First-principles data

Task: estimate the MACE-MPA-0 (machine-learned potential) result for SrAl2SnO6 [#123].
Answer: c44 34.92 GPa

Task: estimate the GGA-PBEsol result for PbMg4S5 [#139].
Answer: electron effective mass m* 0.47 m0

Task: estimate the GGA-PBEsol result for Sr2HfTiO6 [#123] (uniaxial [100] strain of -3%).
Answer: electron effective mass m* 0.58 m0

Q: What does r²SCAN give for Pb2AlTaO6 [P4/mmm] (+1% biaxial strain in the (001) plane)?
A: The volume is 12.4 Å³ per atom.

Task: estimate the PET-OMAD-S (machine-learned potential) result for geikielite (MgTiO3) [R-3] (+2% biaxial strain in the (0001) plane, other dimensions held).
Answer: total energy per atom referenced to zero strain 11.19 meV/atom and mean biaxial stress (tension positive) 8.453 GPa

Task: estimate the GGA-PBE result for CaPbRu2O6 [#121] (constrained to the SrPbRu2O6 lattice).
Answer: net spin moment 0.35 μB per atom

Q: What does r2SCAN+rVV10 give for GaN (gallium nitride) [#194]?
A: The volume is 15.3 Å³ per atom.
In experiments on GaN (P63mc), the volume is 11.52 Å³/atom (diffraction).

Task: estimate the r²SCAN result for LaMnZn2 [#123].
Answer: net spin moment 0.89 μB per atom